Computed values

DFT-r2SCAN predicts that Ru2Ir9Co (space group P4/mmm) (+1.2% biaxial strain in the (001) plane) (remark: doubtful) has a largest local magnetic moment (spin contribution) of 2.143 μ_B.
rev-vdW-DF2 predicts that VNbO5 (space group P4/nmm) (+0.75% uniaxial strain along [100]) has a theoretical E_g (direct) of 1.285 eV.
DFT-r2SCAN predicts that Zr3Ru (space group Pm-3n) has an optical reflectivity at a wavelength of 589 nm of 65.90 %, a refractive index n (λ = 193 nm) of 1.423 and an extinction coefficient at 193 nm of 2.352.
PET-OMAD-S (machine-learned potential) gives MgZn5O6 (space group C222) (+1.6% biaxial strain in the (010) plane) an elastic strain energy of 1.808 meV atom⁻¹ and a ⟨σ_∥⟩ (tension positive) of 1.504 GPa.
PET-OMat-S (machine-learned potential) predicts that Hf2Co2Zn (space group P4/mbm) has an average volume per atom of 15.7 A^3/atom.
DFT-HSE06 predicts that In5GaAlP7 (space group R3m) (-2.4% biaxial strain in the (0001) plane) has a theoretical E_gap of 1.59 eV.
DFT-PBEsol gives WCu6Al5 (space group Cmmm) a density of electronic states g(E) within roughly 0.4 eV on either side of the Fermi level of 0.389 states/eV per atom.
DFT-r2SCAN predicts that a freestanding sheet of titanium ditelluride has a lattice parameter a of 3.792 angstrom, a mean nearest-neighbor separation of 2.777 angstrom and a height difference Δz between the highest and lowest atoms of 3.416 angstrom.
MACE-MPA-0 (machine-learned potential) gives MgV3Fe8 (space group R3m) a minimum optical phonon frequency ω_min at the Γ point (imaginary modes negative) of 74.91 cm-1.
SevenNet-l3i5 (machine-learned potential) predicts that YAu2SnAl (space group P4/nmm) (remark: without LO-TO splitting) has an ω_max(Γ) of 266 cm-1.
As measured, GaAs (F-43m) has a volume of 22.59 Å³/atom (diffraction). DFT-HSE06 gives gallium arsenide (space group P63/mmc) an average volume per atom of 19.0 A^3/atom.
HSE06+D3(BJ) gives C2H9N4O4As (space group Cc) (at 1.5 GPa) a theoretical E_gap of 6.39 eV.
PET-OMAD-S (machine-learned potential) predicts that Pb2SnS3 (space group Pmmn) has an average volume per atom of 25.1 A^3/atom.
rev-vdW-DF2 gives WMo3SSe7 (space group Pm) an average volume per atom of 20.2 A^3/atom.
DFT-PBEsol gives HfZr2Pt4Ge4 (space group Immm) a minimum optical phonon frequency ω_min at the Γ point (imaginary modes negative) of 32.90 cm-1.
LAK predicts that TiTaRu2Al4 (space group P4mm) (remark: doubtful: it includes the strain energy of another functional's geometry) has a formation energy per atom of -0.39 eV per atom.
OFR2 gives AgCrF5 (space group Immm) (spins ferromagnetic) a total magnetic moment per atom of 0.29 Bohr magnetons per atom.
DFT-r2SCAN gives MgCdZn2S4 (space group R3m) (-1.5% biaxial strain in the (0001) plane) a lattice parameter a of 3.878 angstrom, a c-axis length of 39.29 angstrom, a crystallographic density D_x of 3.852 g/cc, a mean nearest-neighbor separation of 2.364 angstrom, a shortest Zn–neighbor distance in the first coordination shell of 2.317 angstrom and a longest Zn bond length in the first coordination shell of 2.365 angstrom.
vdW-DF2 predicts that CaFeIrGe2 (space group I-4m2) (+1.5% biaxial strain in the (100) plane) has a theoretical E_gap of 0.00 eV.
GFN1-xTB (tight binding) gives Mo15Sn2Se19 (space group R-3c) an average volume per atom of 22.5 A^3/atom.
DFT-r2SCAN gives Co4Ni5Pt (space group Amm2) (+5.4% shear strain between [100] and [001]) a density of electronic states g(E) within roughly 0.2 eV on either side of the Fermi level of 0.789 states/eV per atom, a spin polarization near the Fermi level of -64.41 %, a largest local magnetic moment (spin contribution) of 2.026 μ_B, an elastic strain energy of 13.84 meV atom⁻¹ and a shear stress τ of 7.374 GPa.
HISS predicts that Zr2MnPt9 (space group P4/mmm) has a density of electronic states g(E) within roughly 0.4 eV on either side of the Fermi level of 0.292 states/eV per atom, a spin polarization near the Fermi level of -20.62 % and a largest local magnetic moment (spin contribution) of 4.513 μ_B.
DFT-r2SCAN gives NaCuMnSe2 (space group Cm) (-1.6% biaxial strain in the (001) plane) a lattice parameter a of 6.971 angstrom, a b-axis length of 4.027 angstrom, a c-axis length of 7.238 angstrom, a crystallographic density D_x of 4.894 g/cc, a mean nearest-neighbor separation of 2.563 angstrom and a shortest Cu–neighbor distance in the first coordination shell of 2.450 angstrom.
DFT (LDA) predicts that Co2Pt2PdNi (space group P4mm) (+1.5% biaxial strain in the (001) plane, other dimensions held) has a theoretical E_gap of 0.00 eV.
DFT-r2SCAN predicts that Co2PdFe4 (space group I4mm) (-1.6% biaxial strain in the (110) plane) has a density of electronic states g(E) within roughly 0.2 eV on either side of the Fermi level of 0.491 states/eV per atom, a spin polarization near the Fermi level of -51.43 %, a largest local magnetic moment (spin contribution) of 3.096 μ_B, an elastic strain energy of 6.436 meV atom⁻¹ and a ⟨σ_∥⟩ (tension positive) of -5.725 GPa.
DFT-HSE06 predicts that Cu2CdSiTe4 (space group C2) has an average volume per atom of 28.4 A^3/atom.
DFT-PBEsol gives LaMn2GeSi (space group I4mm) (spins alternating (110) planes) an average volume per atom of 17.0 A^3/atom.
DFT-r2SCAN predicts that titanium phosphide (space group Fm-3m) (on the lattice of ScP) has a density of electronic states g(E) within roughly 0.2 eV on either side of the Fermi level of 0.912 states/eV per atom, a Fermi-surface average of v_F of 4.158 10⁵ m/s, a Hill shear modulus of 52.21 GPa, a polycrystalline Young's modulus (Hill) of 120.4 GPa, an elastic stiffness constant C11 of 123.4 GPa and an elastic stiffness constant C12 of 25.18 GPa.
MACE-MPA-0 (machine-learned potential) gives Ta7V (space group Pmmm) a Hill shear modulus of 40.77 GPa, a polycrystalline Young's modulus (Hill) of 114.3 GPa, a Voigt-Reuss-Hill Poisson ratio ν_VRH of 0.403, a longitudinal wave speed c_L in a polycrystal of 4.022 km/s, a transverse elastic wave velocity in the polycrystal of 1.624 km/s and a Θ_D (elastic) of 210.1 K.
DFT-r2SCAN gives Sc2GaSb (space group Cmcm) a crystallographic density D_x of 5.115 g/cc, a mean nearest-neighbor separation of 2.797 angstrom, a lattice parameter a of 4.155 angstrom, a b-axis length of 21.86 angstrom, a c-axis length of 4.024 angstrom and a mean bond length between the Ga site and its 9 nearest neighbours of 2.872 angstrom.
DFT-r2SCAN predicts that Ni5CuAl4 (space group P4/mmm) has an average volume per atom of 11.6 A^3/atom.
DFT-PBEsol predicts that Ga2AlB2N5 (space group R3m) (at 3 GPa) has an average volume per atom of 8.9 A^3/atom.